First-principles data

With WC, we obtain for the (001) surface of rutile SnO2 (6.4 Å film) a calculated lowest direct bandgap of 0.560 eV. Experimentally, bulk SnO2 (rutile, P42/mnm) has a band gap of 3.8 eV (powder, UV-vis-NIR diffuse reflectance).
With PET-OMat-S (machine-learned potential), we obtain for the (100) surface of As1 Li1 Mn1 O4 (I-4) (5.0 Å film) a surface formation energy of 0.54 J m-2.
Calculations on a neutral missing hafnium atom (site 3 of 3) in ordered Hf0.5Ti0.5N (P1) (24-atom cell) with r2SCAN meta-GGA yield a D(E) averaged from about 0.4 eV below to about 0.4 eV above E_F of 0.330 states/eV per atom.
Calculations on a neutral Mo-on-Ta antisite in NbTaMo2 (I4/mmm) (under -3% of biaxial strain in the (001) plane, 32-atom cell) with RPBE yield a D(E) averaged from about 0.4 eV below to about 0.4 eV above E_F of 0.606 states/eV per atom.
With DFT (PBE), we obtain for zinc-site copper (site 2 of 3) in Be1 O4 Zn3 (Cm) (16.7% Cu) a total spin moment per cell of 1 μ_B and a largest on-site spin moment of 0.547 μ_B.
Calculations on Cd1 O6 Zn5 (P3m1) with DFT-LDA yield a lattice parameter a of 3.223 Å, a c-axis lattice parameter of 15.92 Å, a theoretical density of 6.207 g/cm3, a mean nearest-neighbor separation of 1.953 Å and an avg. distance from O to its 4 NNs of 1.983 Å.
Calculations on CrMn3Te4 (P-3m1) with DFT (PBEsol) (remark: not the ground state) yield a lattice parameter a of 4.095 Å, a c-axis lattice parameter of 11.44 Å, a theoretical density of 7.269 g/cm3, a mean nearest-neighbor separation of 2.754 Å and a shortest interatomic distance of 2.748 Å.
With DFT (PBEsol), we obtain for silicon-site carbon in ordered Sn0.875Si0.125 (P-43m) (1 in 4) a D(E) averaged from about 0.4 eV below to about 0.4 eV above E_F of 0.133 states/eV per atom.
Calculations on the (100) surface of N2 Ta1 W1 (Imm2) (7.3 Å film) with vdW-DF yield an E_vac − E_F of 4.32 eV.
Calculations on a neutral arsenic-on-aluminum antisite (site 2 of 5) in Al5 As2 Ga1 Sb4 (C2) (36-atom cell) with DFT-LDA yield an average outward displacement of the defect's nearest neighbors of 0.099 Å and a displacement d_max of the most displaced host atom of 0.117 Å.
With PET-OMat-S (machine-learned potential), we obtain for the (110) surface of I1 Na1 (Fm-3m) (6.8 Å film) a surface formation energy of 0.20 J m-2.
Calculations on CoPtSi2 (Pmc21) with PET-OMat-S (machine-learned potential) yield an atomic volume of 13.5 Å³/atom.
With PET-OMat-S+D3(BJ) (machine-learned potential), we obtain for a 2D sheet of Cu1 Ga1 I4 (C2/m) (1 layer) a formation energy from the elements of -0.45 eV/atom.
Calculations on ordered In0.5Ga0.5As0.5P0.5 (I212121) with DFT (PBEsol) yield a formation energy from the elements of -0.26 eV/atom.
With r2SCAN meta-GGA, we obtain for the (100) surface of As2 Mn1 Y1 (P4/nmm) (5.8 Å film) a magnetic moment of 0.83 μB per atom.
Calculations on a 2D sheet of B2 C1 Te1 (P3m1) (3 layers) with PBE+rVV10L (remark: doubtful: differences from other cells or methods may come from unequal k-meshes, smearings or other settings) yield a D(E) averaged from about 0.2 eV below to about 0.2 eV above E_F of 0.265 states/eV per atom.
Calculations on a neutral O vacancy (next to 2 Fe and 1 Sb) in FeSbO4 (Cmmm) (24-atom cell) with optB88-vdW yield a total spin moment per cell of 0.000 μ_B and a largest on-site spin moment of 3.914 μ_B.
With PW91, we obtain for selenium-site phosphorus in ordered MgSe0.25Te0.75 (P-4m2) (1 in 4) a calculated max. energy gap near E_F of 1.794 eV and a calculated E_LUMO − E_HOMO of 0.261 eV.
With r2SCAN meta-GGA, we obtain for the (11-20) surface of Mg3 S1 Te2 (P3m1) (4.4 Å film) (remark: doubtful: it includes the strain energy of another functional's geometry) a surface formation energy of 0.31 J m-2.
With DFT (PBEsol), we obtain for Mo1 Si6 W2 (C222) a K_0 of 230 GPa.
Calculations on the (11-20) surface of WAlN2 (P3m1) (7.4 Å film) with DFT (PBEsol) yield a mean nearest-neighbor separation of 1.880 Å, a z_max − z_min of the slab's atomic positions of 6.137 Å and a shortest interatomic distance of 1.815 Å.
Calculations on O4 Sn1 Zr1 (Cmmm) with DFT-LDA yield a lattice parameter a of 6.752 Å, a cell parameter along the b axis of 6.817 Å and a c-axis lattice parameter of 3.198 Å.
Calculations on the (010) surface of ordered Ge0.5Si0.5O2 (Cmmm) (9.2 Å film) with DFT (PBEsol) yield an IP of 7.55 eV.
With DFT-LDA, we obtain for CaF2-type NiSi2 (remark: doubtful) a D(E) averaged from about 0.4 eV below to about 0.4 eV above E_F of 0.327 states/eV per atom.